{"formula": "CdBe7S5Se3", "sg": "P3m1", "xc": "DD-r²SCANH", "theoretical lowest direct bandgap [eV]": 3.514}
{"formula": "trigonal selenium", "case": "uniaxial strain ∥ [0001]: +3%, transverse dimensions constant", "xc": "HSE06+D3(BJ)", "theoretical lowest direct bandgap [eV]": 1.372, "experiment": "unstrained Se (P3221): smallest direct gap 1.95 eV (at an unstated temperature)"}
{"formula": "4H-zinc sulfide", "case": "+3.6% equibiaxial strain in (0001), other strain components zero", "xc": "MN15", "theoretical lowest direct bandgap [eV]": 4.521, "experiment": "unstrained ZnS (4H, P63mc): band gap 3.85 eV"}
{"formula": "CsGaS2", "sg": "R-3m", "xc": "HSE06", "theoretical lowest direct bandgap [eV]": 2.788}
{"formula": "elpasolite Cs2KGaF6", "case": "at the lattice parameters of Rb2KGaF6", "xc": "HSE06", "theoretical lowest direct bandgap [eV]": 8.890}
{"formula": "TiPtS2Se2", "sg": "P-3m1", "case": "at 1.5 GPa", "xc": "HISS", "remark": "doubtful", "theoretical lowest direct bandgap [eV]": 1.005}
{"formula": "Ba2CaSnTe4", "sg": "P2/m", "xc": "HSE06", "theoretical lowest direct bandgap [eV]": 2.355}
{"formula": "SnGe3Se8", "sg": "P-4", "xc": "evGW0@r²SCAN", "theoretical lowest direct bandgap [eV]": 2.607}
{"formula": "Ag2VPO6", "sg": "C2/m", "case": "at 4 GPa", "xc": "r²SCAN", "theoretical lowest direct bandgap [eV]": 2.028}
{"formula": "indium sulfide (In2S3)", "sg": "C2/c", "xc": "PBEsol", "theoretical lowest direct bandgap [eV]": 0.646, "experiment": "In2S3 (β, tetragonal, spinel type, I41/amd): smallest direct gap 2.03 eV"}
{"formula": "ZnAlAsS", "sg": "R3m", "case": "-3.6% biaxial strain in the (0001) plane, other dimensions held", "xc": "MS-B86bl", "theoretical lowest direct bandgap [eV]": 1.722}
{"formula": "Be2Si2P3As", "sg": "C2", "xc": "LDA", "theoretical lowest direct bandgap [eV]": 0.917}
{"formula": "strontium pyroantimonate (Sr2Sb2O7)", "sg": "Imma", "case": "biaxially strained by -2.4% in the (001) plane", "xc": "RS-DDH", "theoretical lowest direct bandgap [eV]": 5.022}
{"formula": "Al5N2P3", "sg": "R3m", "xc": "HSEsol", "theoretical lowest direct bandgap [eV]": 0.536, "directionally averaged hole effective mass (harmonic mean) [m_0]": 0.396}
{"formula": "ScSb2Se2S2Br", "sg": "C2/m", "case": "under uniaxial strain of -2% in the [010] direction", "xc": "DD-r²SCANH", "theoretical lowest direct bandgap [eV]": 2.224}
{"formula": "CsNaMg2As2", "sg": "P4mm", "case": "on the lattice of CsNaMg2P2", "xc": "SCAN", "theoretical lowest direct bandgap [eV]": 1.341}
{"formula": "silver tungsten sulfide (Ag2WS4)", "sg": "I-42m", "case": "uniaxial strain ∥ [100]: +3%, transverse dimensions constant", "xc": "r²SCAN+rVV10", "theoretical lowest direct bandgap [eV]": 1.852}
{"formula": "Zn3Al2S5Se", "sg": "R3", "case": "-1% biaxial strain in the (0001) plane", "xc": "RS-DDH", "theoretical lowest direct bandgap [eV]": 3.871}
{"formula": "Ga2NP", "sg": "Pmc21", "case": "on the lattice of Al2NP", "xc": "PBEsol", "theoretical lowest direct bandgap [eV]": 0.344}
{"formula": "B2NP", "sg": "P-4m2", "case": "biaxially strained by -2% in the (001) plane", "xc": "HSE06", "theoretical lowest direct bandgap [eV]": 1.454}
{"formula": "AgBiF4", "sg": "P4/mmm", "xc": "TPSSh", "theoretical lowest direct bandgap [eV]": 3.162}
{"formula": "tetragonal calcium tungstate", "xc": "HSE06", "theoretical lowest direct bandgap [eV]": 5.830}
{"formula": "BaBe2As2", "sg": "I4/mmm", "xc": "HSE12", "theoretical lowest direct bandgap [eV]": 1.065}
{"formula": "ZrTiSn2C4", "sg": "P3m1", "xc": "optPBE-vdW", "theoretical lowest direct bandgap [eV]": 1.275}
{"formula": "Ga2AlIn2N5", "sg": "R3m", "xc": "HSE06", "theoretical lowest direct bandgap [eV]": 1.503, "directionally averaged hole effective mass (harmonic mean) [m_0]": 0.506}
{"formula": "As4Te5", "sg": "P21/m", "xc": "PBEsol+D3(BJ)", "theoretical lowest direct bandgap [eV]": 0.526}
{"formula": "Be2PN3", "sg": "Cmc21", "xc": "M11-L", "theoretical lowest direct bandgap [eV]": 5.699}
{"formula": "Cs2NaAlF6", "sg": "Fm-3m", "xc": "HSE06@PBE", "theoretical lowest direct bandgap [eV]": 9.328}
{"formula": "Ga2Sc2AlN5", "sg": "R3m", "case": "at 6 GPa", "xc": "evGW0@r²SCAN", "theoretical lowest direct bandgap [eV]": 2.754}
{"formula": "orthorhombic lanthanum gallate", "sg": "Pnma", "case": "biaxially strained by +1.5% in the (001) plane", "xc": "HSE06", "theoretical lowest direct bandgap [eV]": 5.427, "experiment": "unstrained LaGaO3 (orthorhombic perovskite, Pnma): band gap 4.4 eV"}
{"formula": "Ba2CaSeO6", "sg": "Fm-3m", "xc": "GW (G₀W₀@r²SCAN)", "theoretical lowest direct bandgap [eV]": 5.068}
{"formula": "Nb2MoO8", "sg": "P1", "case": "+1.6% biaxial strain in the (001) plane", "xc": "LDA", "theoretical lowest direct bandgap [eV]": 2.229}